Zr₂BCl₂ (P3̄m1); r2SCAN+rVV10; magnetization M: 0.0 μB per atom
BaHf2NbN5 (Immm); DFT-r2SCAN; ΔEf: -1.4 eV atom⁻¹
LuPbSrSbO₆ (R3); DFT-r2SCAN; ΔEf: -2.5 eV atom⁻¹
Y2Cu2O5 (Pna21); DFT-r2SCAN; bulk modulus B: 130 GPa
NaCuS (P4/nmm); DFT-PBE; density ρ: 3.84 g/cc; energy above the convex hull of competing phases: 70 meV/atom; E_coh per atom: 3.18 eV atom⁻¹
PbNiO3 (Pnma); DFT-r2SCAN; density ρ: 9.33 g/cc; energy above the convex hull of competing phases: 14 meV/atom; E_coh per atom: 4.27 eV atom⁻¹; total density of states (TDOS) at EF: 0.11 per eV per atom
B₂O₃-I; DFT-r2SCAN; average volume per atom: 9 Å^3/atom [experiment: volume 9.05 Å³/atom (diffraction)]
ordered Na₀.₅Li₁.₅PtBi (Amm2); DFT-r2SCAN; magnetization M: 0.0 μB per atom
Zn2TeS (Pmc21); a fit to the RPA's screening (on r2SCAN's bands); screening parameter μ: 1.23 Å⁻¹
huntite-type NdSc₃B₄O₁₂; DFT-PBE; density ρ: 3.79 g/cc; energy above the convex hull of competing phases: -10 meV/atom
BeMn (P6₃mc); DFT-r2SCAN; maximum local magnetic moment: 3.30 μ_B; spontaneous magnetization: 0.55 T; Fermi-level spin polarization magnitude: 81 %; energy of the lowest non-ferromagnetic order relative to the ferromagnetic state: -68.5 meV per magnetic atom
ReCr₃B₂ (Fmm2); DFT-r2SCAN; average volume per atom: 10 Å^3/atom
RbClO₄ (I4̄); r2SCAN+rVV10; ΔEf: -0.8 eV atom⁻¹ [experiment: RbClO4 (Pnma): formation enthalpy -104.5 kcal/mol, or -0.75526 eV/atom (298 K)]
NbSe₂Cl₂ (C2/m); r2SCAN+rVV10; ΔEf: -1.2 eV atom⁻¹
GeSiO4 (Pc); r2SCAN+U; average volume per atom: 15 Å^3/atom
BaZn(CO3)2 (R-3c); r2SCANh; ΔEf: -2.0 eV atom⁻¹
NbRbI₃ (P6₃/mmc); r2SCAN+rVV10; density ρ: 4.97 g/cc; energy above the convex hull of competing phases: 85 meV/atom; E_coh per atom: 3.36 eV atom⁻¹
VTa₄C₅ (C2/m), spin-unpolarized; r2SCAN+rVV10; density ρ: 12.94 g/cc; E_coh per atom: 8.36 eV atom⁻¹; total density of states (TDOS) at EF: 0.34 per eV per atom
CaGe (Cmcm); DFT-r2SCAN; theoretical bandgap: 0.0 eV
BiSn₂Al₂Na₃ (Cmc2₁); r2SCAN+rVV10; magnetization M: 0.0 μB per atom
InPt₂Y (P6₃/mmc); DFT-PBE; average volume per atom: 21 Å^3/atom
SnHgF₆ (R3̄); optB86b-vdW; density ρ: 5.96 g/cc; energy above the convex hull of competing phases: -34 meV/atom
AgCaI₃ (P3̄m1); DFT-HSE06; theoretical bandgap: 3.2 eV
ClF₃ (Pnma); r2SCAN+rVV10; ΔEf: -0.7 eV atom⁻¹